Q: What does ωB97M-V without VV10//ωB97X-D3(BJ) give for gaseous WO (name: tungsten monoxide) (remark: a ground state's spin is unsure)?
A: The permanent dipole moment (PDM) is 2.37 D.

Q: What does r²SCAN+rVV10//rev-vdW-DF2 give for Mo(C2H5)Cp2Cl adsorbed on Mo(110) (remark: the same calculation in rev-vdW-DF2 missed its lab check; some starts fell apart, so it may be short-lived)?
A: The formation energy ΔE_f with respect to solid molybdenum and gaseous CH4, HCl and H2 is 8.43 eV.

Task: estimate the DFT-LDA result for polar Pca2₁ ZrO2 with cation-site Nb and anion-site N fractions of 12.5% and 6.25% respectively (σ = 0, Zr28Nb4O60N4 SQS (one configuration), homogeneous P reversal through P4_2/nmc) (remark: the same calculation in r2SCAN+rVV10 missed its lab check; the tetragonal structure is distorted; real films switch at far lower fields).
Answer: E_c,int from the path's maximum slope, forward direction 10.6 MV/cm and intrinsic E_c from the steepest slope of the path (backward) 11.5 MV/cm

Task: estimate the scalar-relativistic Hartree-Fock result for an isolated neutral Ir–Pb atom pair (lowest potential curve found, separated-atom asymptote set to zero) (remark: not checked against measurements).
Answer: interaction energy ΔE_int at 0.45 Å 8229.0 eV, interaction energy ΔE_int at 0.5 Å 5711.9 eV, interaction energy ΔE_int at 0.6 Å 2987.2 eV, interaction energy ΔE_int at 0.7 Å 1681.9 eV, interaction energy ΔE_int at 0.8 Å 989.3 eV and interaction energy ΔE_int at 0.9 Å 603.1 eV

Task: estimate the DFT (r2SCAN) result for a Ga atom (bonded to 4 O; 3.84 Å from the defect) at interstitial H (charge -1; as H on metal; nearest metals In at 1.8 Å, In at 2.0 Å, Ga at 3.0 Å, Ga at 3.0 Å and In at 3.1 Å) in amorphous InGaZnO4 (remark: such values missed their lab check; a learned potential made the glass; usually not the lowest form at this charge; includes a lasting rearrangement of the glass).
Answer: gallium-71 quadrupolar coupling C_Q 8.4 MHz and η_Q 0.78

Task: estimate the DFT (r2SCAN) result for Mn substituting for Ru at the metastable form of the coincidence interface of RuAl(110) with O-terminated α-quartz SiO2(0001) (substituting for Ru 0.5 Å from the interface plane, one solute atom per 1.26 nm², matched at 10:6 surface cells, rotated by 0°, SiO2 strained by 1.1% and -1%) (remark: not checked against measurements; an idealized interface, with no sites tried inside the SiO2; the partner has distorted; the clean interface may be only metastable; the host has moments that may be an artifact; the interface was relaxed in a higher electronic state).
Answer: energy change on moving the solute from a substitutional site in bulk RuAl to the segregation site -1.81 eV

Task: estimate the r²SCAN + a Boltzmann size-effect model result for LaNi2Si in R-3m ((0001) top surface, current in that plane and perpendicular to [11-20], single crystal with fully diffuse surfaces) (remark: not checked against measurements; its bulk resistivity comes from a calculation that missed its lab check).
Answer: ρ_film (5 nm, 295 K) 16.7 uOhm cm, ρ_film (10 nm, 295 K) 14.4 uOhm cm and ρ_film (20 nm, 295 K) 13.2 uOhm cm

Task: estimate the PBEsol on r²SCAN+rVV10 geometries result for perovskite SrTiO3 with 1 Y for Ti and 1 F for O in 4 formula units (lowest arrangement found, stress-free, space group P1, pseudocubic axes a ≤ b ≤ c) (remark: this method missed its lab check).
Answer: electronic contribution to the permittivity along a 5.18, clamped-ion permittivity along the b axis 4.72 and high-frequency relative permittivity parallel to the c axis 4.91

Task: estimate the r²SCAN + a Boltzmann size-effect model result for CsCl-type ScPd ((111) single crystal, in-plane transport perpendicular to [10-1], fully diffuse surface scattering (p = 0)) (remark: not checked against measurements; its bulk resistivity comes from a calculation that missed its lab check).
Answer: ρ_film (5 nm, 295 K) 19.9 uOhm cm, ρ_film (10 nm, 295 K) 14.9 uOhm cm and ρ_film (20 nm, 295 K) 12.4 uOhm cm

Q: What does transition-state theory on r²SCAN+rVV10 give for methoxo(methyl)bis(methylcyclopentadienyl)hafnium adsorbed on amorphous WO3 with 4.1 OH per nm² (a model of tungsten's native oxide) (1.46 nm² cell, gas at 10 Pa) (remark: not checked against measurements; one patch of a glass that a learned potential made)?
A: The log10(equilibrium coverage) of the molecularly adsorbed species at 250 °C, as a fraction of sites and with reactions neglected is -4.9.

Task: estimate the DFT (r2SCAN) result for tetragonal Hf2Au intermetallic in I4/mmm, no. 139.
Answer: a 3.229 Å and lattice constant c 11.678 Å
Experiment gives it a = 3.231, c = 11.606 Å (diffraction).

Task: estimate the HSE06-D3//r²SCAN+rVV10 result for Hf(NMe2)4 adsorbed on bare MgO(100) (coverage 0.71 per nm², intact) (remark: not checked against measurements).
Answer: adsorption energy, negative when adsorption is favourable -2.34 eV